Ce2Ni7-type Th2Co7: theory against experiment

### Volume
| source | value | notes |
|---|---|---|
| r2SCAN | 14.73 Å³/atom | calculated |
| lab | 14.98 Å³/atom | diffraction |